Computed values

Q: What does MACE-MPA-0+D3(BJ) (machine-learned potential) give for K2O8IBr (I-4m2, No. 119)?
A: The volume is 18.8 Å3/atom.

Q: What does GGA-PBEsol give for CuPt8 (I4/mmm, No. 139)?
A: The volume is 14.7 Å3/atom.

Q: What does r2SCAN+rVV10 give for CCl3F3Si (C2/m, No. 12) (at a pressure of 3 GPa)?
A: The volume is 17.1 Å3/atom.
In experiments on CCl3F3Si (C2/m) at ambient pressure, the volume is 21.24 Å³/atom (diffraction).

Task: estimate the DFT-LDA result for HgK2F6 (Fm-3m, No. 225).
Answer: volume 14.4 Å3/atom

Q: What does rev-vdW-DF2 give for Al2Mg2S3Te2 (P-3m1, No. 164)?
A: The volume is 24.1 Å3/atom.

Q: What does HSE06+D3(BJ) give for C14H22Cl2Cu2N4O2 (P-1, No. 2) (at a pressure of 2 GPa)?
A: The volume is 8.4 Å3/atom.
Experimentally, C14H22Cl2Cu2N4O2 (P-1) at ambient pressure has a volume of 9.98 Å³/atom (293 K, diffraction).

Task: estimate the r2SCAN meta-GGA result for Cs2SeS2 (Cmc21, No. 36) (-1% strain applied along the [001] axis).
Answer: volume 35.6 Å3/atom

Task: estimate the GGA-PBEsol result for Li2SrBaS2F2 (P4mm, No. 99).
Answer: volume 18.2 Å3/atom